Simulation summary

## Sr4RhSbO8 (C2/m), +2.25% uniaxial strain along [010]
GGA-PBEsol results
energy relative to the unstrained cell: 4.772 meV/atom
uniaxial stress, positive in tension: 4.648 GPa

## Mg2STe (R3m)
GGA-PBEsol results
bulk modulus: 44 GPa

## GaIn2ScO6 (R3), uniaxially strained by -1% along [1-100]
DFT-LDA results
theoretical band gap: 2.43 eV

## Bi4Sb (I4/mmm)
PBE+D3 results
density of states within about 0.2 eV of the Fermi level: 0.621 states/eV per atom

## Zn4S2SeTe (P3m1), P3m1 order with 20% unlike pairs
PET-MAD-S 1.6+D3(BJ) (machine-learned potential) results
volume: 22.1 Å³ per atom

## NiCo7Fe2 (P3m1), +4.5% equibiaxial strain in (0001)
MEAM (force field) results
energy relative to the unstrained cell: 42.30 meV/atom
mean in-plane stress, positive in tension: 12.22 GPa

## AlBN2 (Pmc21), +3% uniaxial strain along [100]
r²SCAN results
remark: doubtful
hole mass (harmonic mean over directions): 1.090 m_e

## Sn2GeSeTe2 (P-3m1), -0.8% equibiaxial strain in (0001)
GGA-PBEsol results
strain normal to the (0001) plane: 0.862 %

## Zn2CdMgO4 (Amm2), +1.2% equibiaxial strain in (001)
MS2 results
hole mass (harmonic mean over directions): 0.502 m_e

## hexagonal close-packed Lu
PET-OMat-S (machine-learned potential) results
volume: 29.5 Å³ per atom
lab value: volume = 29.50 Å³/atom (diffraction)

## Hf2S3Se, sheet, +1.5% uniaxial strain in its plane, at right angles to a shortest lattice vector
GGA-PBE results
transverse strain in the plane: -0.260 %

## alpha-PbO2-type SnO2 (Pbcn), at 6 GPa
B3LYP results
theoretical smallest direct gap: 3.707 eV
lab value: SnO2 (Pbcn): band gap = 3.74 eV (film, optical transmission)